According to PET-OMAD-S (machine-learned potential), SnGe4C (I-4m2) has an average volume per atom of 20.3 Å³ per atom.
According to r2SCAN, ordered InAs0.25Sb0.75 (Amm2) has an average volume per atom of 33.5 Å³ per atom.
According to optPBE-vdW, LiThNTe (R-3m) has an average volume per atom of 21.8 Å³ per atom.
At the r²SCAN+SOC level, BaMgAl (I4/mmm) shows an average volume per atom of 32.0 Å³ per atom.
According to PET-MAD-S 1.6 (machine-learned potential), Hf2Ge (I4/mcm) has an average volume per atom of 19.1 Å³ per atom.
According to HSE06, RuCoAl (Cmcm) ((001)-plane biaxial strain: +0.8%) has an average volume per atom of 13.4 Å³ per atom.
According to PET-OMat-S (machine-learned potential), K2PdH2 (I4/mmm) has an average volume per atom of 21.3 Å³ per atom.
At the HSEsol level, BaZn2Bi2 (Fmmm) shows an average volume per atom of 27.5 Å³ per atom.
According to SevenNet-0 (machine-learned potential), ordered Ca2Zn0.5Cd0.5As2 (Cm) has an average volume per atom of 25.2 Å³ per atom.
According to LDA, BaPtZnGa2 (I-4m2) has an average volume per atom of 20.5 Å³ per atom.
At the MACE-MPA-0 (machine-learned potential) level, 15R-ZnS shows an average volume per atom of 20.3 Å³ per atom. In the lab, it shows a volume of 19.85 Å³/atom (15-layer polytype, diffraction).
At the PBEsol level, WPd3 (I4/mmm) (P = 2.5 GPa) shows an average volume per atom of 14.4 Å³ per atom.
At the PET-MAD-S 1.6 (machine-learned potential) level, ordered Cd0.25Zn0.75S (R3m) (P = 6 GPa) shows an average volume per atom of 19.5 Å³ per atom.
At the PBEsol level, ordered PbS0.2Se0.4Te0.4 (I4mm) shows an average volume per atom of 30.1 Å³ per atom.
According to r²SCAN+SOC, Rb2ZnF6 (Fm-3m) has an average volume per atom of 16.6 Å³ per atom.
According to LDA, Pb2SrS3 (P-3m1) has an average volume per atom of 25.5 Å³ per atom.
According to r2SCAN, TiAuGa (F-43m) ((001)-plane biaxial strain: -1.2%) has an average volume per atom of 18.3 Å³ per atom.
According to LDA, ordered PbS0.5Se0.5 (I4_1/amd) (P = 2 GPa) has an average volume per atom of 25.4 Å³ per atom.
According to HSE06, Ag2HfWO6 (R-3) has an average volume per atom of 12.3 Å³ per atom.
According to HSE12, ZnSiAs2 (R3m) ((11-20)-plane biaxial strain: +2%) has an average volume per atom of 22.5 Å³ per atom.
At the r2SCAN level, zinc-blende BN (-1% [111] uniaxial strain) shows an average volume per atom of 5.8 Å³ per atom. In experiments on unstrained BN (F-43m), the volume is 5.91 Å³/atom (diffraction).
According to SevenNet-0 (machine-learned potential), MnP-type PtGe ((100)-plane biaxial strain: +0.75%) has an average volume per atom of 16.9 Å³ per atom. As measured, unstrained PtGe (Pnma) has a volume of 16.14 Å³/atom (diffraction).
According to r2SCAN, ordered In0.5GaAl0.5O3 (R-3) ((0001)-plane biaxial strain: -0.75%) has an average volume per atom of 10.4 Å³ per atom.
According to PET-OMat-S (machine-learned potential), Sc3IrRuTl (I4/mmm) has an average volume per atom of 18.9 Å³ per atom.